[r2SCAN meta-GGA] InGa3P3Bi (R3m) (remark: without LO-TO splitting): highest optical phonon frequency at Γ = 361 cm-1
[DFT (PBEsol)] intermetallic NbWAu2 (Pmmm) (remark: without LO-TO splitting): highest optical phonon frequency at Γ = 198 cm-1
[PET-OMat-S (machine-learned potential)] FeB-type MnB (Pnma), -2% biaxial strain in the (100) plane (remark: without LO-TO splitting): highest optical phonon frequency at Γ = 792 cm-1
[r2SCAN meta-GGA] intermetallic TiNi2 (Fd-3m), +0.8% uniaxial strain along [001] (remark: without LO-TO splitting): highest optical phonon frequency at Γ = 410 cm-1
[PET-OMat-S (machine-learned potential)] In6PSb5 (C222), at 0.5 GPa (remark: without LO-TO splitting): highest optical phonon frequency at Γ = 272 cm-1
[r2SCAN meta-GGA] MoAs2 (molybdenum arsenide) (Cmc21) (remark: without LO-TO splitting): highest optical phonon frequency at Γ = 305 cm-1
[r2SCAN+D3(BJ)] BiRhI6 (bismuth rhodium iodide) (C2) (remark: without LO-TO splitting): highest optical phonon frequency at Γ = 199 cm-1
[SevenNet-l3i5 (machine-learned potential)] CsRb3Se2 (cesium rubidium selenide) (P-4m2), on the lattice of CsRb3S2 (remark: without LO-TO splitting): highest optical phonon frequency at Γ = 113 cm-1
[DFT-LDA] 3R-CuLaO2 (remark: without LO-TO splitting): highest optical phonon frequency at Γ = 675 cm-1; vs measured: highest zone-centre phonon = 652 cm⁻¹ (3-layer polytype, powder, Raman)
[MACE-MPA-0 (machine-learned potential)] intermetallic AuCu5Sn2 (Amm2) (remark: without LO-TO splitting): highest optical phonon frequency at Γ = 175 cm-1
[DFT (PBEsol)] Mg2ZnO3 (I4/mmm), +1.2% uniaxial strain along [110] (remark: without LO-TO splitting): highest optical phonon frequency at Γ = 559 cm-1
[DFT (PBEsol)] Cd4Hg2SeTe5 (P3m1), on the lattice of Hg2Zn4SeTe5 (remark: without LO-TO splitting): highest optical phonon frequency at Γ = 219 cm-1
[PET-OMat-S (machine-learned potential)] intermetallic LiPtGa (P63/mmc), on the lattice of ZrPtGa (remark: without LO-TO splitting): highest optical phonon frequency at Γ = 339 cm-1
[DFT (PBEsol)] Ba3Ti2O7 (Fmm2) (remark: without LO-TO splitting): highest optical phonon frequency at Γ = 610 cm-1
[DFT (PBEsol)] InGa2Sb3 (indium gallium antimonide) (Imm2) (remark: without LO-TO splitting): highest optical phonon frequency at Γ = 215 cm-1
[r2SCAN meta-GGA] Eu2O2Se (P-3m1), -2% uniaxial strain along [11-20] (remark: without LO-TO splitting): highest optical phonon frequency at Γ = 405 cm-1
[r2SCAN meta-GGA] AlB5P5As (Pm), +1% uniaxial strain along [010] (remark: without LO-TO splitting): highest optical phonon frequency at Γ = 762 cm-1
[rigid-ion Morse (force field)] BaSr2O3 (barium strontium oxide) (Immm) (remark: without LO-TO splitting): highest optical phonon frequency at Γ = 503 cm-1
[HISS] intermetallic Na2BaSrBi2 (P-4m2) (remark: without LO-TO splitting): highest optical phonon frequency at Γ = 158 cm-1
[r2SCAN meta-GGA] BaTiTa2O8 (barium titanium tantalum oxide) (P-3m1), on the lattice of BaTiV2O8 (remark: without LO-TO splitting): highest optical phonon frequency at Γ = 1077 cm-1
[DFT (PBEsol)] BaAg2PtSi (barium silver platinum silicide) (I4mm) (remark: without LO-TO splitting): highest optical phonon frequency at Γ = 351 cm-1
[PET-OMat-S (machine-learned potential)] Zn4Mg4S7Se (P3m1) (remark: without LO-TO splitting): highest optical phonon frequency at Γ = 391 cm-1
[DFT (PBEsol)] MgAg2SnSe4 (magnesium silver tin selenide) (P-42m), -1.5% uniaxial strain along [001] (remark: without LO-TO splitting): highest optical phonon frequency at Γ = 278 cm-1
[HSEsol] Mg2Ta2O7 (magnesium tantalum oxide) (C2/m) (remark: without LO-TO splitting): highest optical phonon frequency at Γ = 980 cm-1
[PET-OMat-S (machine-learned potential)] intermetallic Rh2CuAl2 (P3m1) (remark: without LO-TO splitting): highest optical phonon frequency at Γ = 344 cm-1
[PET-OMat-S (machine-learned potential)] Zr2FeZn (P4/mmm) (remark: without LO-TO splitting): highest optical phonon frequency at Γ = 216 cm-1
[r2SCAN meta-GGA] KLaSe2 (P-3m1) (remark: without LO-TO splitting): highest optical phonon frequency at Γ = 178 cm-1
[r2SCAN+D3(BJ)] ScLuO3 (scandium lutetium oxide) (P-6m2) (remark: without LO-TO splitting): highest optical phonon frequency at Γ = 714 cm-1
[r2SCAN meta-GGA] Ba2AgCuSb2 (barium silver copper antimonide) (P-6m2), on the lattice of Ba2AgCuAs2 (remark: without LO-TO splitting): highest optical phonon frequency at Γ = 222 cm-1
[DFT (PBEsol)] Al4CdP4S (R3m) (remark: without LO-TO splitting): highest optical phonon frequency at Γ = 473 cm-1
[DFT (PBEsol)] GaCuC4N4 (P-43m), +0.75% uniaxial strain along [111] (remark: without LO-TO splitting): highest optical phonon frequency at Γ = 2237 cm-1
[DFT (PBEsol)] PbBiO2F (P21/m), -0.75% uniaxial strain along [001] (remark: without LO-TO splitting): highest optical phonon frequency at Γ = 466 cm-1